Within r²SCAN+U, BaCoInO4 in P1 is found to have a volume of 14.1 Å³ per atom.
Be3 In2 O4 in P-4m2 was studied in r2SCAN, where its volume equals 11.2 Å³ per atom.
gallium sesquisulfide (Ga2S3) in Cmc21 was studied in r²SCAN+rVV10, where its volume equals 21.6 Å³ per atom. As measured, Ga2S3 (Cc) has a volume of 21.34 Å³/atom (294 K, diffraction).
O12 Ru2 Sr7 in R32 was studied in r2SCAN, where its volume equals 15.1 Å³ per atom.
Within r²SCAN+rVV10, Ag2 O5 Sb1 Sc1 in I4/mmm is found to have a volume of 15.5 Å³ per atom.
Ni3Pd2 in R-3m was studied in r2SCAN, where its volume equals 12.6 Å³ per atom.
Within r²SCAN+rVV10, N1 O5 P1 in P21 is found to have a volume of 12.4 Å³ per atom.
Within r²SCAN+rVV10, Mg3 O1 Sb1 in Pm-3m is found to have a volume of 16.8 Å³ per atom.
Na1 Ni3 O12 Sr6 in C2 was studied in r²SCAN+U, where its volume equals 12.9 Å³ per atom.
Within r2SCAN, O6 Ra1 Sn1 W1 in P-1 is found to have a volume of 16.2 Å³ per atom.
Within r2SCAN, O6 Ru1 Si2 in P21 is found to have a volume of 12.5 Å³ per atom.
Within r2SCAN, K4HfTi3Te8 in R-3m is found to have a volume of 31.2 Å³ per atom.
Within HSE06, Fe1 Mn2 O9 Sr2 Y1 in P-3c1 is found to have a volume of 11.0 Å³ per atom.
Within r²SCAN+rVV10, magnesium fluorosulfate (MgS2O6F2) in P-3 is found to have a volume of 13.0 Å³ per atom.
Within r2SCAN, Mn2 O8 Si3 in P-4 is found to have a volume of 13.6 Å³ per atom.
Be3 C1 Cr3 in Fd-3m was studied in PBEsol, where its volume equals 9.0 Å³ per atom.